rocksalt chromium mononitride (Fm-3m) by rev-vdW-DF2 (remark: in the listed cell's axes, as a mean over any domains of the calculated Pmmn structure) → stiffness matrix element C11 572 GPa, stiffness matrix element C12 109 GPa, stiffness matrix element C13 109 GPa, stiffness matrix element C33 572 GPa, stiffness matrix element C44 119 GPa, stiffness matrix element C66 119 GPa [experimental value: CrN (Fm-3m): C11 540 GPa (film, X-ray diffraction strain analysis of a polycrystalline coating)]
tetragonal potassium dioxide (I4/mmm) by DFT (PBEsol) → O spin moment 0.32 μ_B